At the PBEsol level, cubic strontium nickel tungstate [Fm-3m, No. 225] (remark: doubtful) shows an average electron effective mass of 0.65 m₀.
According to r2SCAN, BaSrHfTiO6 [Cm, No. 8] has a shortest Ba nearest-neighbour distance of 2.835 Å and a maximum first-shell bond length around barium of 2.885 Å.
At the PBE+U level, intermetallic Eu2CrGa8 [P4/mmm, No. 123] shows a unit-cell edge length a of 4.452 Å and a lattice constant c of 11.48 Å.
According to PBEsol, the lead titanium tin oxide Pb2TiSnO6 [P4/mmm, No. 123] has a volume of 12.8 Å3/atom.
According to vdW-DF-C09, ordered Si0.5Ge0.5C [P-6m2, No. 187] (-2.25% isotropic strain within the (10-10) plane) (remark: without LO-TO splitting) has a top zone-centre optical mode of 955 cm-1.
According to TPSS, the lithium scandium cobalt hydride LiScCoH5 [P4/nmm, No. 129] (-1.5% isotropic strain within the (001) plane) has a calculated energy band gap of 0.29 eV.
According to PBEsol, the silver indium niobium oxide AgInNb2O7 [I-4m2, No. 119] (at a pressure of 2.5 GPa) has a unit-cell edge length a of 3.830 Å, a lattice constant c of 20.53 Å, a density ρ of 5.739 g/cm³, an average distance from each atom to its closest neighbor of 2.003 Å and an In-site bond length averaged over the 12 nearest neighbours of 2.625 Å.
According to r2SCAN, CsCl-type cobalt monosilicide has a volume of 10.6 Å3/atom.
According to PBE0@PBE, ordered MoSe1.5Te0.5 [P3m1, No. 156] (-1% isotropic strain within the (0001) plane) has a calculated smallest direct gap of 2.418 eV. Measurements on MoSe1.5Te0.5 (alloy, P63/mmc) find an optical gap of 1.42 eV (1 layer, photoluminescence peak).
At the PBEsol level, a sheet of SnSb2Te4 shows a CBM depth below vacuum of 4.30 eV.
At the SevenNet-0 (machine-learned potential) level, the scandium indium nitride Sc2InN3 [C2/c, No. 15] shows a formation energy per atom of -1.24 eV atom⁻¹.
At the PBEsol level, the rubidium tantalum niobium oxide Rb2TaNbO6 [Pmm2, No. 25] (remark: doubtful) shows an average electron effective mass of 0.49 m₀.
At the LDA level, the tantalum niobium oxide TaNbO5 [Pm, No. 6] (uniaxial strain ∥ [001]: +2%, transverse dimensions constant) (remark: doubtful) shows an average distance from each atom to its closest neighbor of 1.898 Å and a shortest O nearest-neighbour distance of 1.850 Å.
At the vdW-DF-C09 level, SrPbZrOsO6 [I-4, No. 82] (remark: doubtful: it includes the strain energy of another functional's geometry) shows a formation energy per atom of -2.43 eV atom⁻¹.
At the PBE level, KSrCl3 [P4/mbm] shows a formation energy per atom of -2.27 eV atom⁻¹.
At the HSE06@PBE level, KZnCO3F [P-6m2] shows a calculated energy band gap of 3.16 eV.
At the GLLB-SC level, ScPb2SbO6 [Imm2] (-2.4% biaxial strain in the (100) plane) (remark: doubtful) shows an average electron effective mass of 0.40 m₀.
At the PET-OMAD-S (machine-learned potential) level, ZrHfO4 [P-4m2] (at 3 GPa) shows a volume of 10.8 Å3/atom.
At the PET-OMat-S+D3(BJ) (machine-learned potential) level, stannite-type copper zinc tin selenide (-1.2% isotropic strain within the (001) plane) shows an E_strain of 1.404 meV/atom and a mean in-plane stress σ∥ (positive = tensile) of -0.821 GPa.
At the PBEsol level, Nb2C (niobium subcarbide) [P-3m1, No. 164] (remark: without LO-TO splitting) shows a top zone-centre optical mode of 632 cm-1.
According to GW (G₀W₀@PBEsol), zinc-blende aluminium phosphide [F-43m, No. 216] has a calculated smallest direct gap of 3.982 eV. As measured, AlP (F-43m) has a smallest direct gap of 3.62 eV (zincblende, 298 K).
According to PBE, Al2B2N3P [Cm, No. 8] has a volume of 9.9 Å3/atom.
At the PBE level, Ga4AlAs4Sb [Imm2, No. 44] (uniaxial strain ε = -1.2% along [001]) shows a maximum first-shell bond length around antimony of 2.625 Å and a mean lateral strain ε_lat of 0.370 %.
According to PBE, fluorite-type purple gold (uniaxial strain ε = +0.8% along [001]) has a calculated energy band gap of 0.00 eV. Experiment gives unstrained AuAl2 (Fm-3m) a band gap of 0 eV (a metal, no gap).